How well do first-principles methods describe NaInI4 (P21/c)?

### Volume
| source | value | notes |
|---|---|---|
| lab | 42.34 Å³/atom | diffraction |
| r²SCAN+rVV10 | 40.96 Å³/atom | calculated |